PBEsol run on rhombohedral AgCrSeTe (#160), -1.5% (0001) biaxial strain finished: theoretical band gap Eg = 0.0 eV
PET-OMat-S (machine-learned potential) run on monoclinic NaFeO₂ (#12), +2% uniaxial strain parallel to [001] finished: volume = 11 Å^3/atom [measured: unstrained NaFeO2 (Pna21): volume 13.60 Å³/atom (diffraction)]
PET-OMat-S (machine-learned potential) run on HfTi4C2N3 (Imm2) (remark: without LO-TO splitting) finished: highest Γ-point phonon frequency = 663 cm^-1
PW91 run on CoFe2 (Cmmm), on the lattice of CoAl2 finished: density of electronic states g(E) within roughly 0.2 eV on either side of the Fermi level = 0.427 states/eV per atom, degree of spin polarisation around EF = -28.79 %, largest on-site spin moment = 2.809 μB
r2SCAN run on GeSi5N8 (I-4) (remark: without LO-TO splitting) finished: highest Γ-point phonon frequency = 956 cm^-1
LDA+U run on tetragonal K₂MgCrF₆ (#139) finished: volume = 13 Å^3/atom
PBEsol run on body-centered cubic Au finished: average Fermi velocity = 14.06 10⁵ m/s
r2SCAN run on trigonal In₂BP₂As (#156) finished: elastic constant C33 = 187.2 GPa, elastic constant C44 = 31.16 GPa, Poisson's ratio (Hill) = 0.374, Vickers hardness (empirical model) = 3.042 GPa
GFN1-xTB (tight binding) run on BN (P-6m2), +2.25% shear strain between [1-100] and [0001] finished: energy relative to the unstrained structure = 0.003 meV per atom, shear stress τ = 0.007 GPa
PBE run on orthorhombic MnTiO₃ (#74) (remark: not the ground state) finished: largest on-site spin moment = 4.244 μB [measured: MnTiO3 (trigonal, R-3): ordered moment 4.55 μB (for Mn, 4.2 K)]
LAK run on rhombohedral Sn₃SSe₅ (#146), -0.75% (0001) biaxial strain finished: average electron effective mass = 0.33 m_0
r2SCAN run on orthorhombic ordered Ge₀.₇₅Si₀.₂₅O₂ (#65) finished: volume = 9 Å^3/atom